Computed values

When the (101) surface of V3Fe2 [P4/mmm] (11.2 Å film) is calculated with PBEsol (remark: doubtful), the work function Φ is 4.39 eV.
We ran r²SCAN on a neutral Ar interstitial in NaCuZr2F11 [P-1] (30-atom cell) and found that its maximum host-atom displacement is 0.701 angstrom.
We ran r²SCAN+D3(BJ) on a substitutional Br impurity at the S site (Br_S) in CdI2-type silicon disulfide [P-3m1, no. 164] (on 1 of 36 sublattice sites) and found that its unit cell dimension a is 3.286 angstrom, its lattice parameter c is 5.879 angstrom, its average distance from the impurity site to the 3 nearest atoms is 2.619 angstrom and its volumetric strain based on volume per atom is 1.209 %.
We ran HISS on the (010) surface of Sr5Si4 [C2/m] (9.6 Å film) and found that its electronic DOS in a window of about ±0.2 eV centered on the Fermi energy is 0.405 states/eV per atom.
When undoped InGaS3 (P61) is measured, the band gap is 2.73 eV (imaging spectroscopic ellipsometry). When Se substituting for S (site 2 of 3) in InGaS3 [P61] (1 in 18) is calculated with HISS (remark: doubtful: the cell isn't fully relaxed), the calculated maximum bandgap in the neighbourhood of the Fermi energy is 3.610 eV and the calculated highest occupied to lowest unoccupied eigenvalue gap is 3.610 eV.
We ran PET-OMAD-S (machine-learned potential) on intermetallic TaTi9Rh6 [Cm, no. 8] (long dopant–dopant distance) and found that its pair association energy (negative favors association) is -0.586 eV.
When a substitutional Br impurity at the Se site (Br_Se) (site 3 of 3) in Ga4Se3S [Pmc21, no. 26] (on 1 of 12 sublattice sites) is calculated with PET-OMAD-S+D3(BJ) (machine-learned potential), the substitution energy is 0.35 eV.
We ran PBEsol on a substitutional Sn impurity at the Bi site (Sn_Bi) (14-fold site) in Sr8Bi4OF2 [I4/mmm, no. 139] (on 1 of 8 sublattice sites) and found that its substitution energy is 1.30 eV.
We ran v2-sregTM on a neutral P antisite on the Ti site (P_Ti) in titanium phosphide Ti4P3 [I-43d, no. 220] (calculated in a cell of 28 atoms) and found that its electronic DOS in a window of about ±0.4 eV centered on the Fermi energy is 0.598 states/eV per atom.
We ran PBEsol on a substitutional Mn impurity at the Hg site (Mn_Hg) in β-mercuric sulfide (on 1 of 16 sublattice sites) and found that its calculated highest occupied to lowest unoccupied eigenvalue gap is 0.000 eV.
We ran optB88-vdW on Mg2Zn3S4Se [Cm] and found that its calculated maximum bandgap in the neighbourhood of the Fermi energy is 2.107 eV and its calculated highest occupied to lowest unoccupied eigenvalue gap is 2.107 eV.
We ran r²SCAN on a substitutional Na impurity at the Hf site (Na_Hf) in hafnium titanium niobium nitride HfTi3Nb2N6 [P4/mmm, no. 123] (on 1 of 4 sublattice sites) and found that its unit cell dimension a is 3.079 angstrom, its lattice parameter c is 13.04 angstrom, its average distance from the impurity site to the 6 nearest atoms is 2.248 angstrom and its volumetric strain based on volume per atom is -0.355 %.